Calculated properties

Crystal & Symmetry & Functional & Cell volume per atom [Å³/atom] & expt. \\
\hline
K$_{2}$EuI$_{4}$ & Pbam & r2SCAN+rVV10 & 43.5 & - \\
Ca$_{3}$Au$_{8}$Sb$_{3}$ & C2/m & r²SCAN & 22.4 & - \\
CsFe(SeO4)2 & P-3m1 & r2SCAN+U & 18.1 & - \\
NaGe2BO6 & C2/c & r²SCAN & 12.1 & - \\
Zn4InSe5 & R3m & r2SCAN+rVV10 & 24.2 & - \\
Ca$_{2}$Mg$_{3}$Pt$_{2}$Ga & Cm & r²SCAN & 21.7 & - \\
Ti$_{8}$Nb & I4/mmm & r²SCAN & 17.4 & - \\
C$_{2}$H$_{10}$Cr$_{2}$N$_{2}$O$_{7}$ & C2/c & r2SCAN+U+rVV10 & 8.8 & volume 9.43 Å³/atom (293 K, diffraction) \\
Tl$_{3}$MnV$_{2}$F$_{9}$ & P$\bar{3}$m1 & r2SCAN+U & 14.9 & - \\
Fe6O5F7 & C2 & r2SCAN+U & 11.2 & - \\
Cu$_{3}$Te$_{2}$ & P$\bar{4}$2$_{1}$m & r²SCAN & 20.4 & - \\
NbMn & Pm$\bar{3}$m & r²SCAN & 14.2 & - \\
MgPdCuAu & Pmmm & r²SCAN & 14.9 & - \\
ordered Hf$_{0.25}$Ti$_{0.75}$As & P3m1 & r²SCAN & 17.9 & - \\
Mg$_{5}$Ga & Amm2 & r²SCAN & 21.1 & - \\
Mg$_{3}$MoPd$_{12}$ & P4/mmm & r²SCAN & 15.1 & - \\